We ran rSCAN on Sr2CN2Cl2 (P-3m1) (remark: doubtful) and found that its harmonic average of the effective mass of holes over crystal directions is 3.223 m₀.
We ran PBEsol on MnRu2Li (Fm-3m) (remark: not the ground state) and found that its electronic density of states near the Fermi level (within about 0.2 eV) is 1.160 states/eV per atom, its ⟨vF⟩ is 2.514 10⁵ m/s, its spin polarisation in the vicinity of the Fermi level is 47.17 %, its isotropic shear modulus μ (Hill approximation) is 71.13 GPa, its E_Hill is 191.8 GPa and its elastic tensor component C11 is 280.3 GPa.
When HfRuGe (P-6m2, #187) is calculated with MS-B86bl, the electronic density of states near the Fermi level (within about 0.2 eV) is 0.631 states/eV per atom and the ⟨vF⟩ is 4.643 10⁵ m/s.
We ran HSE12s on CaTiIrAl (P-42m, #111) and found that its calculated band-gap energy is 0.42 eV.
We ran PET-MAD-S 1.6 (machine-learned potential) on X2-Y2SiO5 (C2/c) and found that its mean atomic volume is 13.4 Å^3/atom. Experiment gives Y2SiO5 (C2/c) a volume of 13.83 Å³/atom (diffraction).
When KBiZr2O6 (R3, #146) is calculated with MACE-MPA-0 (machine-learned potential), the bulk modulus K is 95 GPa.
When Pb2SnS3 (Amm2) (-1% uniaxial strain along [001]) is calculated with r2SCAN+rVV10 (remark: doubtful), the harmonic average of the effective mass of holes over crystal directions is 0.242 m₀.
We ran SG4 on Pd6Cu (C2/m, #12) and found that its mean atomic volume is 14.1 Å^3/atom.
When Sc2FeGa4Sn2 (I4/mmm, #139) (-0.75% biaxial strain in the (001) plane) is calculated with r²SCAN, the mean atomic volume is 18.7 Å^3/atom.
When SrMg2InGe (I4mm) is calculated with PET-OMat-S (machine-learned potential) (remark: without LO-TO splitting), the ω_max(Γ) is 239 cm^-1.
When NaAg2AlF6 (Fm-3m, #225) is calculated with LDA, the calculated band-gap energy is 1.93 eV.
We ran LMBJ on BeHg2SSe2 (Imm2, #44) and found that its calculated band-gap energy is 0.85 eV.
When ZrTi6C2N5 (Cm) (-3% uniaxial strain along [010]) is calculated with r²SCAN, the electronic density of states near the Fermi level (within about 0.4 eV) is 0.321 states/eV per atom, the E(ε) − E(0) is 17.23 meV/atom and the applied uniaxial stress (σ > 0 for tension) is -19.16 GPa.
When NaYbF3 (Pm-3m, #221) is calculated with PBEsol, the strong-absorption onset (α = 10 μm⁻¹) is 6.364 eV, the reflectivity at 589 nm is 3.218 %, the index of refraction at 589 nm is 1.437, the extinction coefficient at 589 nm is 0.000, the index of refraction at 193 nm is 1.595 and the extinction coefficient at 193 nm is 0.160.
We ran PBEsol on K3NaAu2As2 (Pm) (at 2 GPa) and found that its calculated minimum direct band gap is 0.900 eV.
When AmNTe (P4/nmm, #129) is calculated with rVV10, the magnetization M is 1.55 μ_B/atom.
We ran r2SCAN+D3(BJ) on C4H4N8 (P2_1/c, #14) (at 4 GPa) (remark: without LO-TO splitting) and found that its ω_max(Γ) is 3328 cm^-1.
When V6Pt7 (R-3m, #166) is calculated with PET-OMat-S (machine-learned potential) (remark: doubtful: the cell is unstable against strain in DFT), the elastic tensor component C11 is 327.4 GPa, the elastic tensor component C12 is 141.8 GPa, the elastic tensor component C13 is 94.98 GPa, the elastic tensor component C33 is 350.3 GPa and the elastic tensor component C44 is -180.0 GPa.
We ran AM05 on Rb3CoH6 (Fm-3m, #225) and found that its formation enthalpy is -0.28 eV atom⁻¹.
We ran TASK on VNi7Ge2 (I4/mmm) (at 4 GPa) and found that its electronic density of states near the Fermi level (within about 0.2 eV) is 0.407 states/eV per atom.
We ran BEEF-vdW on CsAlSe3 (Cc) (remark: doubtful: it includes the strain energy of another functional's geometry) and found that its formation enthalpy is -0.96 eV atom⁻¹.
We ran r2SCAN+rVV10 on RuTeCl (P-1, #2) (P-1 order with 54% unlike pairs) and found that its formation enthalpy is -0.39 eV atom⁻¹.
We ran DD-RSH-CAM on C5H8NO3PS (P21/c) and found that its calculated minimum direct band gap is 5.809 eV.
When Cu3GeTe4 (I-42m, #121) is calculated with r2SCAN+rVV10, the electronic density of states near the Fermi level (within about 0.2 eV) is 0.438 states/eV per atom.
When 2H-TaTe2 (P6_3/mmc, #194) is calculated with LDA, the mean atomic volume is 25.4 Å^3/atom. As measured, TaTe2 (C2/m) has a volume of 26.32 Å³/atom (diffraction).
We ran TASK on ilmenite-type ZnSnO3 (R-3, #148) and found that its harmonic average of the effective mass of holes over crystal directions is 2.861 m₀.
When In3Sb2As (I-4m2, #119) is calculated with r²SCAN (remark: without LO-TO splitting), the ω_max(Γ) is 196 cm^-1.
We ran r2SCAN+D3(BJ) on Pd2AgCu3 (Fddd) and found that its electronic density of states near the Fermi level (within about 0.4 eV) is 0.332 states/eV per atom and its relative energy E_rel (reference: I4/mmm structure) is 32.66 meV/atom.
When TaTiW2 (Fm-3m) is calculated with PBEsol, the mean atomic volume is 16.0 Å^3/atom.
When Mn3Fe2Ni2 (Imm2) (at 15 GPa) is calculated with PBEsol (remark: doubtful), the mean atomic volume is 9.8 Å^3/atom.
When Al8PAs5Sb2 (R3m) is calculated with PBEsol, the formation enthalpy is -0.33 eV atom⁻¹.
When FeSi-type RuSi (P213) (+1.6% uniaxial strain along [110]) is calculated with r²SCAN, the E(ε) − E(0) is 3.071 meV/atom and the applied uniaxial stress (σ > 0 for tension) is 4.700 GPa.